Simulation summary

At the DFT-PBEsol level, orthorhombic strontium calcium bismuth oxide (Sr2Ca2Bi2O) in Imm2 shows a volume of 28.6 Å3/atom.
According to DFT-PBE, cubic barium cadmium oxide (Ba3CdO4) in Pm-3m has a volume of 20.4 Å3/atom.
At the DFT-PBEsol level, HfZr2NbN4 in P-6m2 shows a volume of 11.3 Å3/atom.
At the DFT-PBEsol level, wurtzite BeO in P63mc shows a volume of 6.9 Å3/atom. Experimentally, it has a volume of 6.90 Å³/atom (diffraction).
According to PET-MAD-S 1.6 (machine-learned potential), hexagonal intermetallic SrCaMg4 in P6_3mc has a volume of 30.4 Å3/atom.
According to PBE+D3, rhombohedral bismuth telluride (Bi2Te3) in R-3m has a volume of 34.9 Å3/atom. Measurements on it find a volume of 33.87 Å³/atom (diffraction).
According to DFT-PBEsol, CsRbNi2Cl6 in P-6m2 has a volume of 24.7 Å3/atom.
At the MACE-MPA-0 (machine-learned potential) level, Hf2ZrSnO8 in I-42m shows a volume of 11.6 Å3/atom.
At the MEAM (force field) level, L12 Cu3Pd in Pm-3m shows a volume of 12.0 Å3/atom. As measured, Cu3Pd (Pm-3m) has a volume of 12.56 Å³/atom (diffraction).
At the MACE-MPA-0+D3(BJ) (machine-learned potential) level, orthorhombic cadmium zinc oxide (CdZnO2) in Pmc2_1 shows a volume of 14.2 Å3/atom.
According to DFT-PBE, FeB-type TiSi in Pnma has a volume of 14.9 Å3/atom.
According to PW91, wurtzite MgTe in P6_3mc has a volume of 35.0 Å3/atom. Measurements on it find a volume of 32.42 Å³/atom (diffraction).